Simulation summary

crystal & symmetry & system & method & remark & result & measured \\
\hline
zinc sulfide (ZnS) & Cm & Sb$_{S}$ (site 1 of 5), 1/15 substitution & DFT-PBEsol & - & cell parameter a 6.593 Å; length of lattice vector b 3.806 Å; c lattice constant 15.89 Å; average distance from the dopant site to its 4 nearest neighbors 2.542 Å; relative change in mean atomic volume 2.937 % & - \\
wurtzite AlSb & P63mc & (11-20) surface, 6.5 Å film & HSE06@PBE & - & electron affinity (EA) 4.2 eV & AlSb (zincblende, F-43m): electron affinity = 3.64 eV (300 K) \\
ordered Mg$_{0.5}$Hg$_{0.5}$Se$_{0.5}$Te$_{0.5}$ (11$\bar{2}$0) & P3m1 & t$_{film}$ = 4.4 Å & DFT-PBEsol & - & surface energy per unit area 0.2 J m⁻² & - \\
Hf2Zr2CN3 & R-3m & neutral C vacancy, 32-atom cell, from the pure elements & DFT-PBE & - & formation enthalpy 1.7 eV & - \\
AgInSn & Cm & - & DFT-PBE & - & DOS near E$_{F}$ (about ±0.2 eV) 0.431 states/eV per atom & - \\
Cd$_{5}$Hg$_{2}$SeTe$_{6}$ & Imm2 & Bi$_{Te}$ (site 1 of 3), 1/12 substitution & MACE-MPA-0 (machine-learned potential) & - & substitution energy E$_{sub}$ 1.3 eV & - \\
Zr$_{2}$HfSiO$_{8}$ & Cmm2 & neutral V$_{Zr}$ (site 2 of 2), supercell size: 24 atoms & DFT-PBE & - & total magnetic moment per cell 3.969 Bohr magnetons; maximum spin magnetic moment on a single atom 0.636 Bohr magnetons & - \\
IrCo$_{2}$CuAl$_{4}$ & R$\bar{3}$m & Fe$_{Cu}$, 1/4 substitution & DFT-PBEsol & - & cell parameter a 4.098 Å; c lattice constant 20.08 Å; average distance from the dopant site to its 8 nearest neighbors 2.458 Å; relative change in mean atomic volume -0.825 % & - \\
GeCrTe3 & R-3 & sheet, 2 layers & rev-vdW-DF2 & - & calculated band gap E$_{g}$ 0.3 eV & bulk GeCrTe3 (R-3): band gap = 0.6 eV (indirect, approximate) \\
Mg3Zn2CdO6 & P31m & Ga substituting for Zn, 1 in 6 & r2SCAN+rVV10 & - & calculated largest gap near E$_{F}$ 1.742 eV; calculated energy of the lowest unoccupied state relative to the highest occupied state 0.000 eV & - \\
PaSb2 & P4/nmm & (100) surface, 8.6 Å film & MACE-MPA-0 (machine-learned potential) & - & surface energy per unit area 1.0 J m⁻² & - \\
chalcopyrite zinc germanium phosphide & - & neutral V$_{P}$, 32-atom supercell, referenced to the pure elements & PET-OMat-S (machine-learned potential) & - & formation enthalpy 1.9 eV & - \\
CsSrBr3 & Pnma & (001) surface, 12.1 Å film & DFT-PBEsol & - & ionisation energy 6.6 eV & - \\
copper tungsten sulfide (Cu$_{2}$WS$_{4}$) & - & As$_{S}$ in a sheet, 25% As substitution & DFT (r2SCAN) & doubtful & work function φ 5.7 eV & - \\
ordered MoS$_{1.75}$Se$_{0.25}$ & Cm & - & PBE+D3(BJ) & - & ΔH$_{f}$ -1.0 eV per atom & - \\
lead (Pb) & - & (0001) film, ≈15 Å thick, Pb → Sb substitution at the outermost Pb sites & DFT-PBE & - & calculated band gap E$_{g}$ 0.0 eV & - \\
MoAlB MAB phase (001) & - & t$_{film}$ = 7.7 Å & WC & - & DOS near E$_{F}$ (about ±0.2 eV) 0.508 states/eV per atom & - \\
tantalum (Ta) & Im$\bar{3}$m & (001) surface, t$_{film}$ = 16.4 Å & DFT-PBE & - & work function φ 3.8 eV & work function = 4.15 eV (single crystal, (001) face) \\
NbWMo$_{2}$S$_{8}$ & Pmm2 & neutral W$_{i}$, 24-atom supercell, referenced to the pure elements & optB88-vdW & doubtful: it includes the strain energy of another functional's geometry & formation enthalpy 1.5 eV & - \\
HfZrO4 & P21 & (001) surface, 15.6 Å film & PBE0@PBE & - & electron affinity (EA) 1.0 eV & - \\
MgZn$_{2}$O$_{3}$ (100) & C2/m & t$_{film}$ = 13.4 Å & rigid-ion Morse (force field) & - & surface energy per unit area 2.0 J m⁻² & - \\
KAlMo2O8 & P-3m1 & (10-10) surface, 9.7 Å film & MS2 & doubtful: it includes the strain energy of another functional's geometry & surface energy per unit area 2.1 J m⁻² & - \\
wurtzite AlN & P63mc & (10-10) surface, 8.1 Å film & DFT (r2SCAN) & - & calculated minimum direct energy gap 3.150 eV & bulk AlN (wurtzite, P63mc): band gap = 6.2 eV (300 K, direct) \\
Mg6Cu16Si7-type Mn$_{6}$Ni$_{16}$Ge$_{7}$ & - & Pb$_{Ge}$ (site 1 of 2), 1/7 substitution & DFT-PBEsol & - & DOS near E$_{F}$ (about ±0.4 eV) 0.671 states/eV per atom; total magnetic moment per cell 23.8 Bohr magnetons; maximum spin magnetic moment on a single atom 3.611 Bohr magnetons & - \\
ordered Mg$_{0.5}$Zn$_{0.5}$Se (11$\bar{2}$0) & R3m & t$_{film}$ = 8.1 Å & DFT-PBEsol & - & ionisation energy 5.9 eV & - \\
antifluorite Li2Se & Fm-3m & (111) surface, 10.3 Å film & PET-OMat-S (machine-learned potential) & - & surface energy per unit area 0.3 J m⁻² & - \\
CsY2CAs & P4mm & N substituting for C, 1 in 6 & DFT-PBEsol & - & cell parameter a 4.729 Å; c lattice constant 7.420 Å; average distance from the dopant site to its 4 nearest neighbors 2.386 Å; relative change in mean atomic volume -1.249 % & - \\
ordered Al$_{0.5}$Ga$_{0.5}$N & P3m1 & - & PBE0@PBE & - & calculated band gap E$_{g}$ 4.9 eV & - \\
TiNiGeV & Pmn21 & (100) surface, 4.2 Å film & PET-OMat-S (machine-learned potential) & - & surface energy per unit area 1.7 J m⁻² & - \\
InSbNi2O6 & R3 & - & r2SCAN+rVV10 & not the ground state & maximum spin magnetic moment on a single atom 1.677 Bohr magnetons & ordered moment = 1.89 μB (trigonal corundum-related Ni3TeO6 type, for Ni, 1.7 K, neutron powder diffraction) \\
Ti3MnO8 & P63mc & V substituting for Ti, 1 in 6 & B3LYP & - & calculated energy of the lowest unoccupied state relative to the highest occupied state 2.176 eV; total magnetic moment per cell 7 Bohr magnetons; maximum spin magnetic moment on a single atom 2.995 Bohr magnetons & - \\
Sb2SSeTe & #11 & (010)-oriented surface, 4.1 Å film & DFT-PBEsol & - & mean NN distance 2.550 Å; extent of the slab's atomic coordinates along the surface normal 3.110 Å; shortest interatomic distance d$_{min}$ 2.419 Å & - \\